DFT results

Formula	Symmetry	Case	Functional	Remark	Result	measured
Zr3TiN2	No. 74	chemically ordered, Ima2	revTPSS	doubtful: it includes the strain energy of another functional's geometry	total energy with respect to the Amm2-ordered phase 5.925 meV/atom	-
GaN5O14	I-4	+1.5% biaxial strain in the (001) plane	HSE06@PBE	-	theoretical bandgap energy 3.87 eV	-
K2FCl	No. 123	-	DFT (LDA)	-	directionally averaged hole effective mass (harmonic mean) 1.925 m0	-
Ru3Ir	No. 25	+1.5% (001) biaxial strain	revTPSS	doubtful	mean magnitude of the group velocity on the Fermi surface 5.157 10⁵ m/s	-
rutile VO2	P42/mnm	+2.4% biaxial strain in the (001) plane	WC	-	D(E) averaged from about 0.2 eV below to about 0.2 eV above EF 0.542 states/eV per atom; electron spin polarization in an energy window around EF 94.22 %; largest on-site spin moment 1.042 μB	-
MgZn3Se4	No. 8	-	vdW-DF2	without LO-TO splitting	highest-frequency Γ mode without LO–TO splitting 294 cm^-1	-
η-AuSn4	No. 68	-	LAK	doubtful	D(E) averaged from about 0.2 eV below to about 0.2 eV above EF 0.365 states/eV per atom	-
beta-ferrous sulfate	-	-	PBE+U	-	a 8.822 Å; lattice parameter b 6.912 Å; lattice parameter c 4.885 Å	a = 8.704, b = 6.801, c = 4.787 Å (293 K, diffraction, on the paper's own axes)
PdNi5	No. 187	-	EAM (force field)	-	bulk modulus B 150 GPa	-
alpha-CTa2	-	-	DFT (LDA)	-	theoretical bandgap energy 0.00 eV	band gap = 0 eV (a metal, no gap)
Mg2GeSiN4	No. 4	+0.5% (010) biaxial strain	DFT-PBEsol	-	directionally averaged hole effective mass (harmonic mean) 1.583 m0; E_strained − E_unstrained 0.577 meV/atom; average in-plane normal stress (+ tensile, − compressive) 1.779 GPa	-
Ba2ZrTiO6	No. 123	[110] axis strained uniaxially by -3%	rigid-ion Morse (force field)	-	E_strained − E_unstrained 9.076 meV/atom; uniaxial stress σ (positive in tension) -7.367 GPa	-
B4N3P	No. 187	-	rev-vdW-DF2	-	formation enthalpy -0.30 eV atom⁻¹	-
Al2Ti	No. 71	-	EAM (force field)	doubtful: it relaxed to a cell whose proportions differ from the given one's by over 8%	V/N 17.3 Å3/atom	Al2Ti (Cmmm): volume = 16.09 Å³/atom (diffraction)
LiNbS2	P3m1	-	SevenNet-0 (machine-learned potential)	-	V/N 16.2 Å3/atom	LiNbS2 (P63/mmc): volume = 15.49 Å³/atom (diffraction)
B2NAs	No. 115	-	WC	-	formation enthalpy 0.03 eV atom⁻¹	-